hexagonal ScTaBe₂B₂ (P6₃/mmc) / r2SCAN meta-GGA / crystallographic density Dx 6.84 g/cm3 / cohesive energy Ec 5.88 eV atom⁻¹ / DOS at the Fermi level 0.36 per eV per atom
hexagonal AgF₃ (P6₃22), no spin / r2SCAN meta-GGA / formation energy from the elements -1.1 eV atom⁻¹
rhombohedral LaCoO₃ (R3̄c) / r²SCAN+U / formation energy from the elements -2.5 eV atom⁻¹; vs lab value: formation enthalpy = -1232 kJ/mol, or -2.554 eV/atom (powder, 298.15 K, acid solution calorimetry)
cubic Mg₃Au (Pm3̄m) / r2SCAN meta-GGA / volume per atom 19 Å³/atom; vs lab value: Mg3Au (P-3c1): volume = 19.96 Å³/atom (diffraction)